First-principles data

compound & symmetry & case & method & remark & result & experiment \\
\hline
Ba$_{2}$AlTaO$_{6}$ & Fm$\bar{3}$m, cubic & neutral tantalum vacancy (V$_\text{Ta}$), 40-atom cell, from the pure elements & PBE & doubtful: it includes the strain energy of another functional's geometry & defect formation energy 16.39 eV & - \\
WVN$_{2}$ & P6$_{3}$/mmc, hexagonal & neutral tungsten vacancy (Vac$_\text{W}$), 32-atom cell & PBE & - & density of states within about 0.4 eV of the Fermi level 0.259 states/eV per atom & - \\
Pb$_{2}$ZrTiO$_{6}$ & P4mm, tetragonal & neutral oxygen vacancy (V$_\text{O}$) (next to 1 Ti), 30-atom cell & LDA & - & mean outward shift of the defect site's first shell of neighbours 0.179 Å; largest shift of a host atom 0.179 Å & - \\
c-Si & - & - & RPBE & - & volume 20.9 Å³ per atom & volume 20.02 Å³/atom (298 K, diffraction) \\
ZnCr$_{2}$O$_{2}$Se$_{2}$ & Cm, monoclinic & neutral selenium vacancy (V$_\text{Se}$) (site 1 of 3), 28-atom cell, from the pure elements & r2SCAN+rVV10 & doubtful: it includes the strain energy of another functional's geometry & defect formation energy 2.76 eV & - \\
SnGeSi$_{14}$ & Cm, monoclinic & - & PBE & - & hole mass (harmonic mean over directions) 0.217 m_e & - \\
CuPt-ordered Ga2AsSb & R3m & (11-20) surface, 8.5 Å film & WC & - & electron affinity 3.86 eV & - \\
Hf$_{3}$ZrTe$_{4}$SSe$_{3}$ & Cm, monoclinic & - & r2SCAN+D3(BJ) & - & energy of formation -1.30 eV per atom & - \\
InGa2As3 & Imm2 & (010) surface, 18.3 Å film & PBE+D3 & doubtful: it includes the strain energy of another functional's geometry & surface energy 0.75 J/m² & - \\
L10 PtZn & P4/mmm, tetragonal & - & LDA & - & density of states within about 0.2 eV of the Fermi level 0.224 states/eV per atom; mean Fermi velocity 11.15 10⁵ m/s & - \\
(11$\bar{2}$0) InAlPAs surface & R3m, rhombohedral & 4.1 Å film & PBEsol & - & electron affinity 3.72 eV & - \\
Sb$_{2}$Te$_{3}$ & R$\bar{3}$m, rhombohedral & two-dimensional structure, 1 layer & LDA & - & energy of formation -0.05 eV per atom & - \\
GeSi$_{3}$O$_{8}$ & C2/m, monoclinic & - & PBE+D3(BJ) & - & calculated widest gap near the Fermi level 3.936 eV; calculated gap between filled and empty levels 3.936 eV & - \\
Li$_{2}$CaSiO$_{4}$ & I$\bar{4}$2m, tetragonal & - & HSE06@PBE & - & calculated smallest direct gap 7.725 eV & - \\
(11$\bar{2}$0) delafossite CuInO$_{2}$ surface & R$\bar{3}$m, rhombohedral & 10.1 Å film & PBE+D3 & - & ionization potential 4.57 eV & - \\
PbSi2Ge3 & P3m1 & - & PET-OMat-S (machine-learned potential) & - & lowest optical phonon at the zone centre (negative if imaginary) 36.40 cm⁻¹ & - \\
Ga3AlO6 & Cm & neutral Al-on-Ga antisite (site 3 of 3), 30-atom cell & PBE & - & mean outward shift of the defect site's first shell of neighbours -0.071 Å; largest shift of a host atom 0.076 Å & - \\
Pd & - & thin (001)-oriented layer, about 10 Å thick & WC & - & density of states within about 0.2 eV of the Fermi level 2.169 states/eV per atom & - \\
BiSbTe$_{3}$ & P2/m, monoclinic & - & PBE+D3 & - & volume 34.5 Å³ per atom & - \\
In2BrI & Amm2 & (010) surface, 7.0 Å film & PET-MAD-S 1.6 (machine-learned potential) & - & surface energy 0.21 J/m² & - \\
Au3Cd & Pm-3m & neutral O interstitial, 32-atom cell & PBE & - & largest shift of a host atom 0.370 Å & - \\
TiNi3Al2 & P-3m1 & - & MEAM (force field) & - & bulk modulus 164 GPa & - \\
Hf$_{3}$S$_{4}$Se$_{2}$ & - & neutral sulfur vacancy (V$_\text{S}$) (site 2 of 2) in a sheet, 27-atom cell & PBEsol & doubtful: the k-mesh, or the interpolation on it, may be too coarse & work function 4.96 eV & - \\
(1 0 0) LiMnAs surface & P4/nmm, tetragonal & 9.6 Å film & PBE & not the ground state & net moment 0.74 μB per atom & - \\
Ga$_{2}$AlAs$_{3}$ & Pm, monoclinic & - & LDA & - & calculated widest gap near the Fermi level 0.404 eV; calculated gap between filled and empty levels 0.404 eV & - \\
In$_{2}$AlGaO$_{6}$ & R3, rhombohedral & - & PBEsol & - & energy of formation -2.03 eV per atom & - \\
(1 1 0) thortveitite-type In$_{2}$Ge$_{2}$O$_{7}$ surface & - & 5.3 Å film & PBE & - & ionization potential 7.40 eV & - \\
BaSr$_{3}$ & Fm$\bar{3}$m, cubic & - & r²SCAN & - & lattice constant a 9.748 Å & - \\
Ti2N & I41/amd & (001) surface, 8.7 Å film & RPBE & doubtful: it includes the strain energy of another functional's geometry & surface energy 1.60 J/m² & - \\
WMoTe$_{4}$ & P$\bar{6}$m2, hexagonal & tantalum replacing tungsten (Ta$_\text{W}$), 1 in 4 & PBEsol & - & calculated widest gap near the Fermi level 0.568 eV; calculated gap between filled and empty levels 0.000 eV & - \\
Mo$_{2}$STe$_{3}$ & P3m1, trigonal & neutral tellurium self-interstitial (Te$_\text{i}$), 24-atom cell & rev-vdW-DF2 & doubtful & net spin moment of the cell 0.114 μB; largest spin moment on one atom 0.039 μB & - \\
LiSbSeS & Cc, monoclinic & - & PBE & doubtful: it includes the strain energy of another functional's geometry & energy of mixing from LiSbS2 and LiSbSe2 in the C2/c structure 0.996 meV/atom & - \\